Simulation summary

r²SCAN run on Ag₄Mg₂Sr (I4/mmm) finished: incompressibility = 57 GPa
r²SCAN run on SrBi₆O₂₀P₄ (P1̄) finished: elastic stiffness C11 = 153 GPa, elastic stiffness C12 = 24.0 GPa, elastic stiffness C13 = 49.0 GPa, elastic stiffness C22 = 126 GPa, elastic stiffness C23 = 44.2 GPa, elastic stiffness C33 = 103 GPa
r²SCAN+U+rVV10 shifted to the HSE06 gap run on MnZn₂Br₆ (Ibam) finished: direct absorption onset at α = 1 μm⁻¹ = 4.66 eV, computed energy difference ΔE (absorption onset minus band gap) = 0.07 eV, direct absorption onset at α = 10 μm⁻¹ = 5.20 eV, direct-transition absorption coefficient α(589 nm) = 0.00 per μm, theoretical maximum power conversion efficiency of a 0.5 μm thick solar cell from direct absorption = 0.0 %
r²SCAN run on Ni7Sn2GeAs2 (I4/mmm) finished: density of states at the Fermi energy including spin-orbit interaction = 0.30 per eV per atom
r²SCAN run on In₂AuCa (Cmcm) finished: computed Eg = 0.00 eV; vs expt.: band gap 0 eV (metallic, no gap)
r²SCAN run on In₃Zn₂Mg₂ (Cmmm) finished: average atomic basin volume of magnesium from Bader analysis = 7.5 Å^3, average atomic basin volume of zinc from Bader analysis = 24.6 Å^3, average atomic basin volume of indium from Bader analysis = 28.2 Å^3
r²SCAN+rVV10 run on Re₆Cs₄Se₁₃ (C2/c) finished: atomic volume = 27.8 Å³/atom
r²SCAN run on Mo₂TlRbO₈ (P3̄m1) finished: average atomic basin volume of rubidium from Bader analysis = 26.3 Å^3, average atomic basin volume of thallium from Bader analysis = 15.3 Å^3, average atomic basin volume of molybdenum from Bader analysis = 11.6 Å^3, average atomic basin volume of oxygen from Bader analysis = 19.2 Å^3
r²SCAN+rVV10 run on C₁₆H₁₆CuN₂O₅ (P1̄) finished: EFG tensor eigenvalue Vzz for Cu = -11.7 ×10²¹ V/m², electric field gradient asymmetry η at the copper nucleus = 0.40, magnitude of the Cu quadrupole coupling constant = 62.2 MHz, Cu NQR frequency ν_NQR (highest line) = 31.9 MHz
r²SCAN run on Sn₂Ni₂La (I4/mmm) finished: ⟨q_Bader⟩(La) = 1.55 e, ⟨q_Bader⟩(Ni) = -0.49 e, ⟨q_Bader⟩(Sn) = -0.28 e
r²SCAN run on RhV₂C (P6₃/mmc) finished: CIE 1976 lightness = 86, a* (CIELAB colour) = -1, CIELAB b* = 6, C* (CIELAB color) = 6
r²SCAN+U run on Mn3PaO6 (P1) finished: conduction-band density-of-states effective mass = 8.5 mₑ, conduction band effective density of states Nc at 300 K = 6.2e+20 per cm³, energy offset of the next same-spin conduction band = 0.95 eV, hole effective mass mh* = 6.6 mₑ, hole density-of-states effective mass = 8.2 mₑ, effective DOS Nv (T = 300 K) = 5.9e+20 per cm³